First-principles data

According to HISS, the (100) surface of MgLaNO (space group Pca21) (8.5 Å film) has a computed Eg^dir of 2.999 eV.

As measured, bulk Cd2ZnSe3 (alloy, P63mc) has a band gap of 1.99 eV (295 K, photoluminescence). At the r²SCAN+D4 level, the (10-10) surface of Cd2ZnSe3 (space group P31m, No. 157) (18.8 Å slab) shows a computed Eg^dir of 1.667 eV.

At the r²SCAN+rVV10 level, the (010) surface of Bi2InS4Cl (space group C2/m, No. 12) (3.9 Å slab) shows a computed Eg^dir of 2.671 eV.

According to DFT (PBEsol), the (11-20) surface of BaAgP (space group P6_3/mmc, No. 194) (11.1 Å slab) has a computed Eg^dir of 0.277 eV.

At the GW (G₀W₀@r²SCAN) level, the (010) surface of Ga3NP2 (space group Imm2, No. 44) (5.5 Å slab) shows a computed Eg^dir of 2.105 eV.

At the HISS+SOC level, the (010) surface of HgZn2Te3 (space group Imm2, No. 44) (19.7 Å slab) shows a computed Eg^dir of 1.683 eV.

At the HSE06 hybrid DFT level, a (100) film of Mg3Hf2TiN6 (about 13 Å thick (on the ordered crystal's own axes), with Zn for the outermost Mg) shows a computed Eg^dir of 2.094 eV.

At the DFT (PBEsol) level, the (11-20) surface of MgPbSnSe3 (space group P3m1, No. 156) (6.2 Å slab) shows a computed Eg^dir of 0.434 eV.